Calculated properties

Q: What does DFT (LDA) give for PbNbSr2O6 (P4/mmm)?
A: The volume is 14.1 Å³ per atom.

In the lab, ZnS (F-43m) shows a volume of 19.84 Å³/atom (diffraction).
Q: What does DFT (r2SCAN) give for zinc-blende ZnS?
A: The volume is 19.5 Å³ per atom.

Q: What does DFT (LDA) give for NiMn (R-3m)?
A: The formation energy is 0.05 eV per atom.

Q: What does WC give for In3PSb2 (I-4m2)?
A: The calculated band gap is 0.00 eV.